DFT results

ordered GeS0.5Se0.5 (Pm, no. 6); DFT-PBEsol (remark: doubtful: it includes the strain energy of another functional's geometry); E_f: -0.26 eV atom⁻¹
ordered Sn0.5Ge0.5Se2, 2D sheet; HSE06+D3(BJ); calculated minimum direct energy gap: 0.994 eV
hafnium zirconium tin sulfide (HfZrSnS6) (P3m1, no. 156); PBE+D3(BJ); a: 3.632 Å; c: 17.28 Å; ρ_calc: 4.885 g/cm³; average nearest-neighbor distance: 2.557 Å; minimum first-shell distance around Hf: 2.543 Å; maximum first-shell bond length around hafnium: 2.543 Å
kesterite CZTSe (I-4, no. 82), -1.2% biaxial strain in the (001) plane; PET-MAD-S 1.6 (machine-learned potential); mean atomic volume: 23.0 Å3/atom; vs observed: unstrained Cu2ZnSnSe4 (I-42m): volume = 22.93 Å³/atom (diffraction)
Ge5C (P-62m); DFT (LDA); density of states N(E) averaged over approximately E_F ± 0.4 eV: 0.070 states/eV per atom
ordered In0.25Al0.75P0.5As0.5 (R3m, no. 160), -0.75% biaxial strain in the (0001) plane; DFT-PBEsol; directionally averaged hole effective mass (harmonic mean): 0.267 m_e; energy difference ΔE with respect to the unstrained lattice: 1.316 meV atom⁻¹; half-trace of the in-plane stress tensor (compression negative): -1.218 GPa
SnGeSi2O8 (P1), +1.6% uniaxial strain along [001], other dimensions held; rigid-ion Morse (force field); energy difference ΔE with respect to the unstrained lattice: 2.542 meV atom⁻¹; uniaxial stress σ (positive in tension): 2.843 GPa
GeSi5N8 (I-4); DFT-PBEsol; a: 6.501 Å; c: 6.548 Å; ρ_calc: 3.901 g/cm³; average nearest-neighbor distance: 1.750 Å; minimum first-shell distance around Ge: 1.834 Å; maximum first-shell bond length around germanium: 1.834 Å
zirconium tin selenide (ZrSnSe4) (Imma, no. 74); DFT-PBE; density of states N(E) averaged over approximately E_F ± 0.4 eV: 0.280 states/eV per atom
Sr3HfZr2O9 (P4/mmm), -1% uniaxial strain along [001]; DFT-r2SCAN; calculated minimum direct energy gap: 4.232 eV
lanthanum lead titanium oxide (La2PbTiO6) (P4/mmm, no. 123); MACE-MPA-0 (machine-learned potential); E_f: -2.50 eV atom⁻¹
Te2P2O9 (Cc, no. 9), +0.5% uniaxial strain along [100]; DFT-PBEsol; maximum first-shell bond length around oxygen: 1.920 Å; avg. transverse strain ε_T: -0.135 %
W3Mo5 (Cmm2); DFT (LDA) (remark: doubtful: it includes the strain energy of another functional's geometry); E_f: 0.03 eV atom⁻¹
ordered Hf0.5Ti0.5Se2 (Pc, no. 7); PET-MAD-S 1.6 (machine-learned potential); lowest zone-centre optic mode frequency (negative when imaginary): 63.93 cm⁻¹
Fe3Co (Cmmm), +1.5% uniaxial strain along [010]; DFT (LDA); net magnetization: 2.30 μB/atom; vs observed: unstrained Fe3Co (phase not stated): saturation moment per atom = 2.5 μB (approximate peak value of Fe-Co alloys near this composition)
MoSiC2 (P3m1, no. 156); DFT-PBEsol; E_f: 0.24 eV atom⁻¹